| compound | space group | case | method | remark | result | observed |
|---|---|---|---|---|---|---|
| WMoS₂Se₂ | - | nanosheet, +1.6% uniaxial strain along a shortest lattice vector | Stillinger-Weber (force field) | - | lowest optical phonon frequency at Γ (imaginary shown as negative) 127.1 cm^-1 | - |
| AlSb | F-43m | +3% biaxial strain in the (001) plane, other dimensions held | PET-MAD-S 1.6 (machine-learned potential) | - | energy relative to the unstrained structure 18.20 meV per atom; mean biaxial stress (tension positive) 3.105 GPa | - |
| NbN | Fm-3m | - | revPBE | doubtful: the cell's symmetry or starting geometry may have kept it from a lower structure | density of states within about 0.2 eV of the Fermi energy 0.506 states/eV per atom; average v_F 8.178 10⁵ m/s; G_Hill 129.0 GPa; Hill-averaged Young's modulus 338.2 GPa; elastic stiffness constant C11 627.6 GPa; elastic stiffness constant C12 133.3 GPa | shear modulus = 165 GPa (Voigt average of elastic constants measured by neutron scattering), Young's modulus = 360 GPa (cubic, 298 K), C11 = 608 GPa (295 K, neutron scattering), C12 = 134 GPa (295 K, neutron scattering) |
| iodine (I) | - | nanosheet | rev-vdW-DF2 | - | density of states within about 0.4 eV of the Fermi energy 0.658 states/eV per atom | - |
| Hf4Ta3 | Imm2 | at 3 GPa | AM05 | - | cell volume per atom 19.4 Å^3/atom | - |
| LaSc₃N₄ | Cmmm, #65 | Imma order with 42% unlike pairs | r²SCAN | doubtful: it includes the strain energy of another functional's geometry | total energy with respect to the Cmmm-ordered phase 0.051 meV per atom | - |
| Ti₂CN | R-3m, #166 | +2.4% uniaxial strain along [1-100] | GGA-PBEsol | - | density of states within about 0.2 eV of the Fermi energy 0.340 states/eV per atom; average v_F 5.857 10⁵ m/s | - |
| Li₂ReMoO₆ | R-3, #148 | - | MACE-MPA-0 (machine-learned potential) | without LO-TO splitting | ω_max(Γ) 672 cm^-1 | - |
| GaAlO₃ | R-3, #148 | -1.2% uniaxial strain along [0001] | GGA-PBE | - | effective mass of electrons 0.31 m₀ | - |
| SrNiSi₂O₆ | C2/c, #15 | - | r²SCAN | - | magnetic moment 0.20 μB/atom | - |
| Ge₃Si₅ | Cmm2, #35 | -1.6% uniaxial strain along [010] | r²SCAN | - | cell volume per atom 20.8 Å^3/atom | - |
| TaWC2 | P3m1 | - | GGA-PBE | - | Fermi-level density of states 0.597 states/eV per atom; average v_F 3.713 10⁵ m/s | - |
| Na₆LiAgS₄ | C2/m, #12 | -2% biaxial strain in the (010) plane | PET-OMat-S (machine-learned potential) | - | cell volume per atom 23.0 Å^3/atom | - |
| alpha-bismuth(III) oxide | - | -1.5% biaxial strain in the (010) plane | r²SCAN | - | a-axis lattice constant 5.792 angstrom; b 8.321 angstrom; cell length c 7.385 angstrom; mass density 9.430 g cm⁻³; average nearest-neighbor distance ⟨d_NN⟩ 2.162 angstrom; minimum first-shell coordination distance d_min of O 2.132 angstrom | Bi2O3 (alpha, monoclinic, P21/c): a = 5.849, b = 8.164, c = 7.504 Å (300 K, synchrotron powder XRD, on the paper's own axes); unstrained Bi2O3 (monoclinic, P21/c): density = 9200 kg/m³ |
| PbSnGeTe₄ | - | nanosheet | GGA-PBEsol | doubtful | work function 5.15 eV | - |
| Zn2SSe | P3m1 | +1.5% biaxial strain in the (0001) plane | r²SCAN | - | a-axis lattice constant 3.961 angstrom; cell length c 6.356 angstrom; mass density 4.649 g cm⁻³; average nearest-neighbor distance ⟨d_NN⟩ 2.378 angstrom; minimum first-shell coordination distance d_min of Zn 2.340 angstrom; longest Zn bond length in the first coordination shell 2.462 angstrom | - |
| Sr₂OCl₂ | Cmmm, #65 | - | SevenNet-0 (machine-learned potential) | - | cell volume per atom 24.5 Å^3/atom | - |
| NbSiC₂ | P6₃mc, #186 | - | GGA-PBE | - | cell volume per atom 12.4 Å^3/atom | - |
| Al₅BN₃P₃ | Cm, #8 | at 6 GPa | DFT-LDA | - | cell volume per atom 12.9 Å^3/atom | - |
| In₃P₂As | P3m1, #156 | -2% biaxial strain in the (0001) plane | DFT-LDA | - | a-axis lattice constant 4.070 angstrom; cell length c 20.74 angstrom; mass density 5.371 g cm⁻³; average nearest-neighbor distance ⟨d_NN⟩ 2.518 angstrom; minimum first-shell coordination distance d_min of In 2.505 angstrom; longest In bond length in the first coordination shell 2.600 angstrom | - |
| La₄Fe₇Si₆ | Im-3m, #229 | - | GGA-PBE | - | computed band gap on the k-point mesh, which may exceed the true gap (0 if below 0.1 eV) 0.00 eV | - |
| Ga₂Al₃N₂As₃ | R3m, #160 | - | r²SCAN | - | density of states within about 0.2 eV of the Fermi energy 0.066 states/eV per atom | - |
| CSi₂ | Imm2, #44 | - | GGA-PBE | - | cell volume per atom 13.1 Å^3/atom | - |
| AlB₅N₆ | P-6m2, #187 | at 0.5 GPa | HSE06@PBE | - | computed smallest direct gap 5.202 eV | - |